First-principles data

compound; space group; system; method; remark; calculated band-gap energy [eV]; experiment
K₃Sb₂Cl₉; P321; +3% equibiaxial strain in (0001); HSE06@PBE; -; 3.3; -
ordered Sn₀.₂Si₀.₈C; P3m1; -; GW (G0W0@PBE); -; 1.3; -
zinc indium selenide (ZnIn₂Se₄); C2; -; HSE06@PBE; -; 1.8; ZnIn2Se4 (defect chalcopyrite, I-4): band gap = 1.82 eV (photoelectric)
HfZrNb2S8; C2/m; -; r2SCAN; -; 0.0; -
2H-WSe₂; -; +0.5% equibiaxial strain in (0001); GW (G0W0@LDA); doubtful; 1.5; unstrained WSe2 (2H, P63/mmc): band gap = 1.3 eV (time-resolved ARPES)
orthorhombic ZnGeN₂; Pna2₁; -; PBEsol+D3(BJ); -; 1.9; band gap = 3.2 eV
Sn₅S₂Se₂Te; Imm2; +1.5% equibiaxial strain in (010); PBEsol; -; 0.0; -
titanium tin selenide (TiSnSe₄); P2/m; -; r2SCAN+D3(BJ); -; 0.0; -
Ag5InSnSb; Pmm2; -3% biaxial strain in the (001) plane; PBE; -; 0.0; -
RhCo₁₁ intermetallic; Pmm2; external pressure of 5 GPa; PBEsol; -; 0.0; -
baddeleyite-type TiO₂; P2₁/c; -; HSEsol; -; 3.7; TiO2 (I41/amd): band gap = 3.17 eV (powder, 295 K, diffuse reflectance)
ruthenium tungsten oxide (RuWO₅); Amm2; +0.75% equibiaxial strain in (010); PBE; -; 0.0; -
Na3As-type Li₃P; -; -; GW (G0W0@PBEsol); -; 1.5; -
wurtzite AlAs; P6₃mc; -1.5% equibiaxial strain in (0001); GW (G0W0@PBE); -; 2.2; unstrained AlAs (F-43m): band gap = 2.16 eV (298 K)
calcium silicide (Ca₅Si₃); I4/mcm; in the unit cell of La₅Si₃; PBEsol; -; 0.0; -
SrPbAsI; Pmm2; -; LDA (VWN); doubtful: the gap is so narrow that the bands may be crossed or inverted; 0.1; -